Simulation summary

At the DFT-HSE06 level, MnIr2 in Cmmm (+2.4% uniaxial strain along [010]) shows a magnetic moment of 1.12 μB per atom.
At the r2SCAN+rVV10 level, W2Mo2SiGe7 in I4mm, no. 107 shows a density of states within about 0.4 eV of the Fermi level of 0.194 states/eV per atom.
At the DFT-r2SCAN level, ferroelectric orthorhombic ZrO2 (remark: without LO-TO splitting) shows a highest zone-center phonon of 724 cm⁻¹. As measured, ZrO2 (monoclinic, P21/c) has a highest zone-centre phonon of 753 cm⁻¹ (powder, Raman spectroscopy).
According to HSE12s, A15 Ti3Ir in Pm-3n, no. 223 has a calculated band gap of 0.00 eV. As measured, it has a band gap of 0 eV (A15, a metal, no gap).
According to MACE-MPA-0 (machine-learned potential), ZrIrPtNi in Pmmm has a volume of 15.4 Å³ per atom.
At the BEEF-vdW level, Sc3CoIn2 in P4/mmm, no. 123 (+2.4% equibiaxial strain in (110)) shows a volume of 21.0 Å³ per atom.
At the DFT-r2SCAN level, YLuO3 in R32 shows a volume of 14.1 Å³ per atom.
According to HSE12s+SOC, Sc2HfCu in P4/mmm (+1% uniaxial strain along [001]) has a density of states within about 0.2 eV of the Fermi level of 0.919 states/eV per atom, a mean Fermi velocity of 2.776 10⁵ m/s, an energy relative to the unstrained cell of 0.809 meV/atom and a uniaxial stress, positive in tension of 1.049 GPa.
At the DFT-r2SCAN level, RaS in P63/mmc, no. 194 shows a static dielectric constant of 11.4.
At the HISS level, Y2CuAgC in P4/mmm, no. 123 shows a volume of 19.1 Å³ per atom.
At the DFT-r2SCAN level, SnSi3 in P-6m2, no. 187 shows an elastic Debye temperature of 416.5 K.
According to DFT-HSE06, PtTe2 in P-3m1, no. 164 (uniaxially strained by +1% along [11-20]) has a calculated band gap of 0.00 eV. Experiment gives PtTe2 (layered 1T, P-3m1) a band gap of 0.5 eV (monolayer, scanning tunneling spectroscopy).